Calculated properties

As measured, ZnS (P63mc) has a volume of 19.81 Å³/atom (diffraction). At the r²SCAN+SOC level, ZnS (zinc monosulfide) [P3m1] shows a cell volume per atom of 19.6 Å³ per atom.

At the optB86b-vdW level, K2CN2 (dipotassium cyanamide) [C2/m] shows a formation energy from the elements of -0.62 eV/atom.

At the r²SCAN+rVV10 level, Ca2CrI6 [P-31m] (at 1 GPa) shows an a-axis lattice constant of 7.431 Å, a unit cell dimension c of 6.743 Å, a volumetric mass density of 4.602 g/cm^3, a ⟨dNN⟩ of 2.941 Å and an average distance from the Cr site to its 6 nearest neighbors of 2.900 Å.

According to mBEEF, AuCoO2 [R-3m] has a cell volume per atom of 10.9 Å³ per atom.

According to HSEsol, Ta4Os2NiPdSn4 [I-4] (remark: doubtful) has a hole effective mass (harmonic mean over directions) of 0.739 m0.

According to DFT-HSE06, Au2AgSb [P4/mmm] (remark: doubtful) has a Fermi velocity averaged over the Fermi surface of 9.499 10⁵ m/s.

At the r²SCAN+rVV10 level, CrP2Se6 [R3] shows a magnetic moment of 0.22 μB per atom.

According to MACE-MPA-0 (machine-learned potential), YOs3B2 [P6/mmm] has an elastic stiffness constant C44 of 115.6 GPa, a polycrystalline Poisson's ratio ν (Hill average) of 0.334, a polycrystalline longitudinal sound velocity of 4.940 km s⁻¹, a polycrystalline transverse sound velocity of 2.467 km s⁻¹ and a Debye characteristic temperature from elastic data of 346.4 K.

According to DFT-r2SCAN, TaNi7 [Fm-3m] (remark: doubtful: it includes the strain energy of another functional's geometry) has a formation energy from the elements of -0.09 eV/atom.

According to DFT-PBEsol, Cs2AgAuCl6 [I4/mmm] (+2.4% uniaxial strain along [001], other dimensions held) has a hole effective mass (harmonic mean over directions) of 0.336 m0, a strain energy of 1.187 meV per atom and a uniaxial stress (+ tensile, − compressive) of 0.650 GPa.

At the DFT (LDA) level, SrGaBi2 [P4/mmm] shows a cell volume per atom of 27.5 Å³ per atom.

Measurements on MnB2 (P6/mmm) find a volume of 7.93 Å³/atom (diffraction). At the DFT-PBEsol level, MnB2 [P6/mmm] shows a cell volume per atom of 7.4 Å³ per atom.

At the PET-OMat-S (machine-learned potential) level, Cu2Ag [I4/mmm] (on the lattice of Pd2Ag) shows an elastic stiffness constant C44 of 19.57 GPa, a polycrystalline Poisson's ratio ν (Hill average) of 0.324, a polycrystalline longitudinal sound velocity of 2.960 km s⁻¹, a polycrystalline transverse sound velocity of 1.510 km s⁻¹ and a Debye characteristic temperature from elastic data of 199.6 K.

According to SCAN+rVV10, ScPt5In2 [I4/mmm] has an electronic density of states near the Fermi level (within about 0.2 eV) of 0.321 states/eV per atom.

According to DFT-PBEsol, Hf4Fe3Pt [Pmmm] (spins alternating (100) planes) has an electronic density of states near the Fermi level (within about 0.4 eV) of 0.759 states/eV per atom, a highest spin magnetic moment among all atomic sites of 0.809 Bohr magnetons and a total energy with respect to the ferromagnetically initialised solution of 11.71 meV per Fe atom.

According to DFT-r2SCAN, PdPt3Si4 [Cm] has an electronic density of states near the Fermi level (within about 0.4 eV) of 0.234 states/eV per atom and an energy per atom referenced to the Pm atomic arrangement of 1.452 meV per atom.

According to HSE06@PBE, CsLaS2 [R-3m] (+1.6% biaxial strain in the (11-20) plane) has a calculated band gap of 3.32 eV.

According to rev-vdW-DF2, trippkeite (copper(II) metaarsenite) (+1.5% biaxial strain in the (110) plane, other dimensions held) has a highest spin magnetic moment among all atomic sites of 0.609 Bohr magnetons, a strain energy of 2.060 meV per atom and an average in-plane stress (tensile positive) of 1.653 GPa.

At the DFT (LDA) level, Ge2Si11C [Imm2] shows a calculated band gap of 0.00 eV.

At the DFT-HSE06 level, NbW2MoS8 [P3m1] (-2.4% uniaxial strain along [1-100]) shows an electronic density of states near the Fermi level (within about 0.4 eV) of 0.167 states/eV per atom.

According to optPBE-vdW, C10Br8N2 [P21/c] (at 1 GPa) has a cell volume per atom of 19.8 Å³ per atom.

According to PET-MAD-S 1.6 (machine-learned potential), Y2RePt3Si4 [P-4m2] has a cell volume per atom of 17.1 Å³ per atom.

According to DFT-r2SCAN, CoNi2InSb [P-6m2] (-1.5% uniaxial strain along [1-100]) has an electronic density of states near the Fermi level (within about 0.2 eV) of 0.854 states/eV per atom, a strain energy of 1.487 meV per atom and a uniaxial stress (+ tensile, − compressive) of -2.172 GPa.

According to MACE-MPA-0 (machine-learned potential), LaSH [P-6m2] has a polycrystalline shear modulus in the Voigt-Reuss-Hill approximation of 51.09 GPa, a Young's modulus E in the Hill approximation of 126.0 GPa, an elastic stiffness constant C11 of 153.9 GPa, an elastic stiffness constant C12 of 53.48 GPa, an elastic stiffness constant C13 of 32.10 GPa and an elastic stiffness constant C33 of 165.8 GPa.

According to PBEsol+DMFT, SrNiO2 [Cmcm] has a largest long-lived d-shell local moment in the paramagnetic state of 1.883 Bohr magnetons and a largest unscreened (instantaneous) d-shell local moment of 1.919 Bohr magnetons.

According to DFT-PBEsol, Pb3CdSe4 [I4/mmm] has a bulk modulus B of 56 GPa.

At the DFT (LDA) level, Sc2FeAl4Ge2 [I4/mmm] shows an electronic density of states near the Fermi level (within about 0.2 eV) of 0.434 states/eV per atom.

At the DFT-HSE06 level, MgZn2Se2Te [P3m1] shows a calculated smallest valence-to-conduction band gap at the same k-point of 1.369 eV and a hole effective mass (harmonic mean over directions) of 0.400 m0.

According to PET-OMat-S (machine-learned potential), Fe3GeN [Cmcm] has a polycrystalline shear modulus in the Voigt-Reuss-Hill approximation of 62.31 GPa, a Young's modulus E in the Hill approximation of 161.4 GPa, a polycrystalline Poisson's ratio ν (Hill average) of 0.295, a polycrystalline longitudinal sound velocity of 5.187 km s⁻¹, a polycrystalline transverse sound velocity of 2.795 km s⁻¹ and a Debye characteristic temperature from elastic data of 423.1 K.

At the PET-OMat-S (machine-learned potential) level, MgLi2SiS4 [Ama2] shows a cell volume per atom of 21.1 Å³ per atom.

At the rMS-RPBEl level, NbCr3C2N2 [C2/m] (remark: doubtful: it includes the strain energy of another functional's geometry) shows a formation energy from the elements of -0.15 eV/atom.

At the DFT (LDA) level, Ba2MnGa2O6 [R-3m] (remark: doubtful: it includes the strain energy of another functional's geometry) shows a formation energy from the elements of -2.20 eV/atom.